tetragonal HgNa2I4 [I-42m, tetragonal] / r²SCAN, of the electrons alone, at long wavelengths / birefringence 0.128 / refractive index (RI) 1.888
Ba3TeO6 [R-3] / r²SCANh, of the electrons alone, at long wavelengths / birefringence 0.020 / refractive index (RI) 1.888
tetragonal Ca3BN3 [P4/mmm, tetragonal] / r²SCAN, of the electrons alone, at long wavelengths / birefringence 0.364 / refractive index (RI) 2.211
orthorhombic VMgNaO4 [Cmcm, orthorhombic] / r²SCAN+U, of the electrons alone, at long wavelengths / birefringence 0.045 / refractive index (RI) 1.797
monoclinic ZnCu2GeTeS3 [Cm, monoclinic] / r²SCAN, of the electrons alone, at long wavelengths / birefringence 0.192 / refractive index (RI) 3.114
langasite-type Fe3Sr3SbSi2O14 / HSE06, on the structure from r²SCAN+U, of the electrons alone, at long wavelengths / birefringence 0.043 / refractive index (RI) 1.824
tetragonal Zr2SrRaO6 [P4/mmm, tetragonal] / r²SCANh, of the electrons alone, at long wavelengths / birefringence 0.001 / refractive index (RI) 2.048
tetragonal calcium magnesium oxide (CaMgO2) [P-4m2, tetragonal] / HSE06, of the electrons alone, at long wavelengths / birefringence 0.020 / refractive index (RI) 1.703
ABW-type LiZnAsO4·H2O / r²SCANh, of the electrons alone, at long wavelengths / birefringence 0.033 / refractive index (RI) 1.597
trigonal scandium tellurate (Sc2TeO6) [P321, trigonal] / r²SCANh, of the electrons alone, at long wavelengths / birefringence 0.053 / refractive index (RI) 1.954
monoclinic CrAl2Li2SbO8 [Cm, monoclinic] / HSE06, on the structure from r²SCAN+U, of the electrons alone, at long wavelengths / birefringence 0.041 / refractive index (RI) 1.858
rhombohedral AlScMgO4 [R3m, rhombohedral] / HSE06, of the electrons alone, at long wavelengths / birefringence 0.087 / refractive index (RI) 1.803; vs observed: AlScMgO4 (YbFe2O4 type, R-3m): refractive index 1.8409 (single crystal, at 589 nm, in the basal plane, variable angle spectroscopic ellipsometry)